Simulation summary

Calculations on SnGaCa2 (Amm2) with PBEsol yield an e-ph coupling constant of 0.212 and an electron mean free path at 300 K of 9.483 nm.
Calculations on RuV5Si2 (P-4m2) with optB86b-vdW yield a density of states within about 0.2 eV of the Fermi energy of 0.522 states/eV per atom.
Calculations on Ga2Ag2SSe3 (C2) (+0.8% biaxial strain in the (001) plane) with SevenNet-0 (machine-learned potential) yield a mean atomic volume of 25 Å3/atom.
With PBEsol, we obtain for Ta2ScLaO8 (C2) an ε_s of 32.
With MS-B86bl, we obtain for LaNa2SbTe4 (P2/m) (remark: doubtful) a conduction-band effective mass of 0.24 mₑ.
With HSE06+D3(BJ), we obtain for CdSrAsI (R-3m) a lowest optical-branch frequency at the BZ center (negative for an imaginary mode) of 32.06 cm-1.
With r2SCAN+rVV10, we obtain for Mg2CaAs2O8 (P-3) (on the lattice of CaMg2P2O8) a calculated band gap of 4.7 eV.
With PBEsol, we obtain for MgCoHf4 (P4/mmm) a magnetic moment of 0.0 Bohr magnetons per atom.
With LDA, we obtain for ZrMg2O4 (C2/m) (remark: without LO-TO splitting) a top zone-centre optical mode of 724 cm-1.
Calculations on Ag2KCsTe2 (P-3m1) with TM yield a hole eff. mass (directional harmonic avg.) of 0.170 mₑ.
Calculations on KBrF2 (C2/m) with PET-MAD-S 1.6 (machine-learned potential) yield a highest Γ-point phonon frequency of the simulation cell of 476.2 cm-1.
Calculations on PbZnLiNaSe4 (Pc) with r²SCAN yield a lowest optical-branch frequency at the BZ center (negative for an imaginary mode) of 35.32 cm-1.
With r²SCAN, we obtain for Si2Ge3C (Imm2) a lowest optical-branch frequency at the BZ center (negative for an imaginary mode) of 106.1 cm-1.
With r2SCAN+rVV10, we obtain for aluminium telluride (R-3m) a lowest optical-branch frequency at the BZ center (negative for an imaginary mode) of -79.00 cm-1.
With AM05, we obtain for TiRuIrPt (Pmmm) a density of states within about 0.2 eV of the Fermi energy of 0.771 states/eV per atom and a mean magnitude of the group velocity on the Fermi surface of 4.444 10⁵ m/s.
With MACE-MPA-0 (machine-learned potential), we obtain for PtV5 (Cmmm) a formation energy per atom of -0.2 eV/atom.
Calculations on SnCdLi2S3Se (Cm) with PET-MAD-S 1.6 (machine-learned potential) yield a lowest optical-branch frequency at the BZ center (negative for an imaginary mode) of 70.88 cm-1.
Calculations on Cu2AgI4 (P-42m) (-2.4% biaxial strain in the (001) plane) with r²SCAN yield a strain energy per atom of 3.320 meV atom⁻¹ and an avg. in-plane stress (+ = tension) of -0.674 GPa.
With AM05, we obtain for ZnSbP (I2_12_12_1) a mean atomic volume of 22 Å3/atom.
With PBEsol, we obtain for AlGaCuNi (F-43m) a density of states within about 0.2 eV of the Fermi energy of 0.229 states/eV per atom, a mean magnitude of the group velocity on the Fermi surface of 10.52 10⁵ m/s, an arithmetic mean of the Voigt and Reuss shear moduli of 47.87 GPa, a VRH Young's modulus of 130.2 GPa, an elastic tensor component C11 of 173.5 GPa and an elastic tensor component C12 of 144.8 GPa.
With DD-r2SCANH, we obtain for Zn2Al2Se5 (P-3m1) a calculated band gap of 1.6 eV.
With r²SCAN, we obtain for BeSrSbH (P3m1) (+3% uniaxial strain along [0001]) (remark: without LO-TO splitting) a top zone-centre optical mode of 1469 cm-1.
Calculations on W3HfTa (I4mm) (on the lattice of TaNbW3) with r²SCAN yield an average nearest-neighbor distance of 2.736 Å and a mean bond length between the Hf site and its 8 nearest neighbours of 2.846 Å.
Measurements on CuAsS (Pnma) find a volume of 19.37 Å³/atom (diffraction). With LDA, we obtain for CuAsS (Pmn21) a mean atomic volume of 16 Å3/atom.